Calculated properties

Crystal  Space group  Method  Result  experimental value
Ba3CoNb2O9  P-3m1  r2SCAN+U  largest spin moment within a sphere 2.65 μB  ordered moment = 1.02 μB (for Co, 0.244 K, neutron powder diffraction)
YNiIr₂B₂  Cmmm, #65  r²SCAN  calculated band gap 0.0 eV  -
Cs₂SnSb₂S₆  P3̄, #147  r2SCAN+rVV10  electron mass (in the ab plane) 0.40 m_e; electron mass (along c) 2.3 m_e  -
Zn2Sc2O5  R3m  r²SCAN  calculated least direct gap slope with log volume -3.05 eV; hydrostatic bulk modulus 160 GPa  -